We ran our DFT code (PBE) on Pt(111) and found that its lowest exchange energy E<sub>ex</sub> with the second layer is 0.00 eV, its OH scaling-relation residual is 0.33 eV, its overpotential η of oxygen reduction is 0.735 V and its HER overpotential η<sub>HER</sub> is 0.32 V.
We ran VASP (PBE, rigid bands) on electron-doped Br/Si<sub>6</sub>/CH3 (1.2e13 cm⁻²) and found that its Stark shift of E<sub>g</sub> is -51 meV, its gate bias voltage is 0.868 V and its capacitance-equivalent oxide thickness is 1.61 nm.
We ran VASP (PBEsol with hybrid band edges) on GaAs with 50% GaP, doped with 10^18.5 cm⁻³ Mg, grown at 1000 °C with anion share 0.2 and 10^−2 bar of hydrogen, annealed at 500 °C and found that its log₁₀ of the valence-band hole concentration in cm⁻³ is 18.47, its solid solubility as log10(atoms/cm³) is 18.65 and its solute supersaturation Δμ is -0.0653 eV.
When monoclinic K<sub>2</sub>CdSiO<sub>4</sub> (P2<sub>1</sub>, #4) is calculated with DFT-HSE06, the theoretical band gap E<sub>g</sub> is 4.4 eV.
When the (001) facet of tetragonal CsNi<sub>5</sub>SnSe<sub>2</sub> (P4/mmm, #123) (alternate slab termination, spin-restricted) is calculated with DFT-PBE, the γ<sub>surf</sub> is 0.5 J m⁻².
We ran r2SCAN+rVV10 on Be2C (Fm-3m) and found that its magnetic moment is 0.0 μB/atom.
When orthorhombic KSr<sub>5</sub>TaO<sub>8</sub> (Immm, #71) (ion: Mn4+) is calculated with a hybrid's calculation of manganese's light (HSE06 ΔSCF on r2SCAN+U's structure, scaled to measurement), the Mn⁴⁺ ²E emission energy is 1.93 eV.
When orthorhombic DyAcSi (Pnma, #62) is calculated with DFT-r2SCAN, the average volume per atom is 30 Å^3/atom.
We ran VASP (PBEsol with hybrid band edges) on MoS<sub>2</sub> doped to 10^17.85 cm⁻³ with phosphorus and grown at 680 °C in 10^0 bar of hydrogen with the anion chemical potential a fraction 0.75 of the way from the anion-poor to the anion-rich limit (remark: hydrogen from H2 or its compound with the anion, whichever gives it the lower chemical potential; in holes, at the solubility limit) and found that its log10 of the doping limit per cubic centimeter is 15.70.
When trigonal ThZnPN (P3m1, #156) is calculated with HSE06+D3, the theoretical band gap E<sub>g</sub> is 2.1 eV.
We ran DFT-r2SCAN on rhombohedral ScGa<sub>2</sub>AlO<sub>6</sub> (R3, #146) and found that its E<sub>form</sub> is -2.8 eV per atom.
We ran DFT-r2SCAN on tetragonal Na<sub>7</sub>O<sub>2</sub>Cl<sub>3</sub> (I4/mmm, #139) and found that its E<sub>form</sub> is -1.7 eV per atom.
When CsInZr2O6 (Immm) is calculated with DFT-HSE06, the theoretical min. direct gap is 5.49 eV.
When trigonal MoUO4F4 (P321) is calculated with r2SCAN+rVV10, the crystallographic density D<sub>x</sub> is 4.68 g/cm³, the ΔE vs. competing phases is 41 meV atom⁻¹ and the cohesive energy is 5.61 eV per atom.
We ran DFT-r2SCAN on rhombohedral Pb<sub>3</sub>Mg<sub>4</sub>TiO<sub>12</sub> (R3, #146) and found that its crystallographic density D<sub>x</sub> is 6.88 g/cm³, its ΔE vs. competing phases is 27 meV atom⁻¹ and its cohesive energy is 4.83 eV per atom.
We ran DFT-r2SCAN on the (100) facet of orthorhombic DyThAsS<sub>2</sub> (Pnma, #62) (differently terminated) (remark: may be polar) and found that its γ<sub>surf</sub> is 1.1 J m⁻².